Crystal, Symmetry, System, Method, Remark, Result, observed
CuNi2, #139, -1% biaxial strain in the (001) plane, MEAM (force field), -, V/N 11.1 Å3/atom, -
Mo2WSi6, #21, -, PBE, without LO-TO splitting, highest-frequency Γ mode without LO–TO splitting 417 cm⁻¹, -
rutile MoO2, -, +3.6% uniaxial strain along [001], PBE, -, V/N 11.7 Å3/atom, unstrained MoO2 (P42/mnm): volume 11.02 Å³/atom (diffraction)
ordered GaTe0.5Se0.5, #164, -0.75% uniaxial strain along [1-100], LDA, -, calculated electronic band gap 0.26 eV, "GaTe0.5Se0.5 (alloy, monoclinic, C2/m): band gap 1.8 eV (nanostructure, photoluminescence)"
CoTiGe, #189, -, PBE, "doubtful: the average over energy may be far from the value at the Fermi level itself, and can even change the other way", DOS near E_F (about ±0.2 eV) 0.805 states/eV per atom; spin polarization near the Fermi level 12.69 %, -
Cr2CuS4, #10, -, revPBE, -, magnetization M 0.73 μB per atom, "Cr2CuS4 (normal spinel, Fd-3m): saturation moment per atom 0.654 μB"
NbTa2VC4, #25, -0.75% uniaxial strain along [100], r²SCAN, -, longest C bond length in the first coordination shell 2.247 Å; mean lateral strain ε_lat 0.174 %, -
wurtzite ZnS, #186, -, r²SCAN+D3(BJ), -, total energy per atom referenced to the zinc-blende (B3) structure 2.85 meV atom⁻¹, -
Mg3SSe2, #44, -, GLLB-SC, doubtful, directional harmonic mean hole mass ⟨1/m_h*⟩⁻¹ 1.174 m0, -
CoWSi, #38, -, PBE, -, longest Co bond length in the first coordination shell 2.786 Å, -
Cd4Se2STe, #25, "+3% uniaxial strain along [100], other dimensions held", PBE, doubtful, directional harmonic mean hole mass ⟨1/m_h*⟩⁻¹ 0.150 m0, -
ordered Ge0.5Sn0.5C, #160, +2.4% uniaxial strain along [0001], r²SCAN, -, DOS near E_F (about ±0.2 eV) 0.075 states/eV per atom, -